{"compound": "scheelite-type HfSiO₄", "method": "r2SCAN", "volume [Å³/atom]": 9.7, "observed": "HfSiO4 (I41/amd): volume = 10.73 Å³/atom (diffraction)"}